WC gives Ga2Al2B3P7 (space group Cm, #8) a theoretical largest gap near EF of 0.514 eV and a theoretical E_gap (HOMO-LUMO) of 0.514 eV.

r2SCAN meta-GGA gives cotunnite HfO2 (space group Pnma, #62) a theoretical largest gap near EF of 3.944 eV and a theoretical E_gap (HOMO-LUMO) of 3.944 eV. As measured, HfO2 (P21/c) has a band gap of 5.9 eV.

DFT (PBEsol) predicts that a substitutional Sc impurity at the Ba site (Sc_{Ba}) in BaNiO3 (space group P6_3mc, #186) (1 out of 6) has a theoretical largest gap near EF of 0.775 eV and a theoretical E_gap (HOMO-LUMO) of 0.000 eV.

M06 gives BaLaNO (space group R3m, #160) a theoretical largest gap near EF of 2.657 eV and a theoretical E_gap (HOMO-LUMO) of 2.657 eV.

DSH+SOC gives a neutral O interstitial (O_{i}) in SrPbTeO6 (space group P312, #149) (calculated in a cell of 27 atoms) a theoretical largest gap near EF of 4.560 eV and a theoretical E_gap (HOMO-LUMO) of 4.560 eV.

r²SCAN+D4 predicts that a neutral Zn vacancy (V_{Zn}) (next to 4 Se) in Mg2Zn2Se3Te (space group Cm, #8) (calculated in a cell of 32 atoms) has a theoretical largest gap near EF of 2.410 eV and a theoretical E_gap (HOMO-LUMO) of 0.000 eV.

DFT (PBEsol) gives a substitutional Ge impurity at the P site (Ge_{P}) (site 2 of 2) in Al3PSb2 (space group P3m1, #156) (1 out of 8) a theoretical largest gap near EF of 0.346 eV and a theoretical E_gap (HOMO-LUMO) of 0.000 eV.

HSE06 hybrid DFT predicts that a neutral Se vacancy (next to 2 Cr and 1 Hf) in Cr3GaHfSe8 (space group R3m) (26-atom cell) (remark: doubtful: the moment doesn't fit the electron count, so bands are partly filled on this k-mesh) has a theoretical largest gap near EF of 0.309 eV, a theoretical E_gap (HOMO-LUMO) of 0.000 eV, a net magnetic moment of the simulation cell (spin only) of 19.5 μ_B and a largest local spin magnetic moment μ_spin of 3.622 μ_B.